Computed values

| Formula | Symmetry | Case | Functional | Remark | Result | expt. |
|---|---|---|---|---|---|---|
| BaSi2-type BaGe2 | - | thallium dopant on a germanium site (site 1 of 3), 1 in 32 | HSE06 | - | calculated widest gap in the density of states around EF 0.608 eV; calculated HOMO-LUMO gap 0.000 eV | undoped BaGe2 (orthorhombic, Pnma): band gap 1.0 eV |
| tetragonal BeCd3Te4 | I-42m | gallium dopant on a cadmium site (site 1 of 2), 1 in 15 | PBEsol | - | calculated widest gap in the density of states around EF 0.863 eV; calculated HOMO-LUMO gap 0.000 eV | - |
| layered perovskite LaNaO4Ti | - | sulfur dopant on an oxygen site (5-fold site), 12.5% S | LDA | - | calculated widest gap in the density of states around EF 0.996 eV; calculated HOMO-LUMO gap 0.996 eV | - |
| LaAl3O6 | C2/c | - | DD-RSH-CAM | - | calculated widest gap in the density of states around EF 7.803 eV; calculated HOMO-LUMO gap 7.803 eV | - |
| tetragonal AuI2Rb3 | I4/mmm | neutral interstitial hydrogen atom, 30-atom cell | HSE06 | - | calculated widest gap in the density of states around EF 1.685 eV; calculated HOMO-LUMO gap 1.685 eV; net spin magnetisation per cell 1 Bohr magnetons; maximum local spin moment 0.119 Bohr magnetons | - |
| Cd5ZnS2Se4 | Cm | - | r²SCAN | - | calculated widest gap in the density of states around EF 1.283 eV; calculated HOMO-LUMO gap 1.283 eV | - |
| orthorhombic CsHg2InSe4 | I222 | gold dopant on a mercury site, 1 in 8 | HSE06 | - | calculated widest gap in the density of states around EF 1.685 eV; calculated HOMO-LUMO gap 0.631 eV; net spin magnetisation per cell 1 Bohr magnetons; maximum local spin moment 0.233 Bohr magnetons | - |
| monoclinic LuO4V | C2/c | gallium dopant on a vanadium site, 1 in 4 | vdW-DF-cx | - | calculated widest gap in the density of states around EF 2.193 eV; calculated HOMO-LUMO gap 0.000 eV | undoped LuO4V (I41/amd): band gap 3.8 eV (single crystal) |
| monoclinic Hf3S4Se4Zr | P2/m | tellurium dopant on a selenium site (next to 3 Hf), 1 in 8 | HSE06+D3(BJ) | - | calculated widest gap in the density of states around EF 0.841 eV; calculated HOMO-LUMO gap 0.841 eV | - |
| cubic N8Sc7Y | Fm-3m | neutral scandium vacancy (site 1 of 2), 32-atom cell | HSE06 | doubtful | calculated widest gap in the density of states around EF 0.883 eV | - |
| cuprite Cu2O | - | - | HSE06 | - | calculated widest gap in the density of states around EF 2.048 eV; calculated HOMO-LUMO gap 2.048 eV | band gap 2.17 eV |
| trigonal Ga3In3Se5Te | P3m1 | - | evGW0@r2SCAN | - | calculated widest gap in the density of states around EF 1.405 eV; calculated HOMO-LUMO gap 1.405 eV | - |
| Zr3TiS8 | - | As substituting for S (next to 1 Ti and 2 Zr) in a sheet, 1 in 24 | LDA | - | calculated widest gap in the density of states around EF 0.428 eV; calculated HOMO-LUMO gap 0.000 eV | - |
| Na2Cu3Ge4O12 | P-1 | - | LDA | not the ground state; doubtful: this method may have relaxed the cell to another structure than the given one | calculated widest gap in the density of states around EF 0.986 eV; calculated HOMO-LUMO gap 0.000 eV | - |
| orthorhombic ClCs4I3 | Cmmm | - | GAM | - | calculated widest gap in the density of states around EF 3.419 eV; calculated HOMO-LUMO gap 3.419 eV | - |
| alpha-V2O5 | Pmmn | - | HSE06 | - | calculated widest gap in the density of states around EF 3.417 eV; calculated HOMO-LUMO gap 3.417 eV | optical gap 2.38 eV (orthorhombic layered (Pmmn), optical reflectance) |
| trigonal AlGa3S2Se2 | P3m1 | neutral gallium antisite on the aluminum site, 32-atom cell | GW (G0W0 from PBEsol) | - | calculated widest gap in the density of states around EF 2.058 eV; calculated HOMO-LUMO gap 2.058 eV | - |
| monoclinic AgCsRbSb | P2_1/m | potassium dopant on a rubidium site, 1 in 8 | DD-r2SCANH | - | calculated widest gap in the density of states around EF 2.106 eV; calculated HOMO-LUMO gap 2.106 eV | - |
| Ga8TeSe5S2 | Pm | neutral Ga vacancy (site 5 of 8), 32-atom cell | optB88-vdW | - | calculated widest gap in the density of states around EF 0.904 eV; calculated HOMO-LUMO gap 0.000 eV | - |
| rhombohedral Ba3Cr2S6 | R-3c | lanthanum dopant on a barium site, 1 in 12 | HSE06 | not the ground state | calculated widest gap in the density of states around EF 1.636 eV; calculated HOMO-LUMO gap 1.636 eV; net spin magnetisation per cell 25 Bohr magnetons; maximum local spin moment 3.606 Bohr magnetons | - |
| monoclinic Br2Ti | C2/m | - | HISS | doubtful: the cells may be in different spin or electronic states, so their differences needn't come from the stated change | calculated widest gap in the density of states around EF 0.543 eV | - |
| rhombohedral Ba2LaO6Ta | R-3 | calcium dopant on a tantalum site, 1 in 4 | PBE0 | - | calculated widest gap in the density of states around EF 3.394 eV; calculated HOMO-LUMO gap 1.813 eV; net spin magnetisation per cell 3 Bohr magnetons; maximum local spin moment 0.454 Bohr magnetons | - |
| cubic Ba2O6SeSr | Fm-3m | - | PBEsol | - | calculated widest gap in the density of states around EF 2.741 eV; calculated HOMO-LUMO gap 2.741 eV | - |
| MgCdSTe | Pmm2 | neutral Cd vacancy, 32-atom cell | r2SCAN+D3(BJ)-ATM | - | calculated widest gap in the density of states around EF 0.766 eV; calculated HOMO-LUMO gap 0.766 eV | - |
| chalcopyrite AlCuS2 | I-42d | - | MS1 | - | calculated widest gap in the density of states around EF 2.316 eV; calculated HOMO-LUMO gap 2.316 eV | band gap 3.49 eV (chalcopyrite, direct) |
| roquesite (CuInS2) | - | - | mBEEF | - | calculated widest gap in the density of states around EF 0.549 eV; calculated HOMO-LUMO gap 0.549 eV | band gap 1.53 eV (chalcopyrite, 300 K) |
| half-Heusler BiGdNi | - | neutral native nickel interstitial, 24-atom cell | CAM-B3LYP | - | calculated widest gap in the density of states around EF 1.639 eV; calculated HOMO-LUMO gap 1.639 eV; net spin magnetisation per cell 56 Bohr magnetons; maximum local spin moment 7.072 Bohr magnetons | - |
| orthorhombic GaIrS | Pmn2_1 | neutral sulfur antisite on the iridium site, 24-atom cell | HSE06 | - | calculated widest gap in the density of states around EF 0.592 eV; calculated HOMO-LUMO gap 0.000 eV | - |
| monoclinic GeO8Si2Sn | P2 | - | HSE06 | - | calculated widest gap in the density of states around EF 5.054 eV; calculated HOMO-LUMO gap 5.054 eV | - |
| α-GeTe | R3m | - | HSE06 | - | calculated widest gap in the density of states around EF 0.748 eV; calculated HOMO-LUMO gap 0.748 eV | optical gap 0.8 eV (crystalline, approximate absorption edge, probably Burstein-shifted above the true gap) |
| tetragonal Ag2AlInTe4 | I-4 | - | LC-ωPBE | - | calculated widest gap in the density of states around EF 6.426 eV; calculated HOMO-LUMO gap 6.426 eV | - |
| PbCd5S6 | Pm | neutral Cd vacancy (site 3 of 5), 24-atom cell | HSE06 | - | calculated widest gap in the density of states around EF 1.315 eV; calculated HOMO-LUMO gap 0.000 eV | - |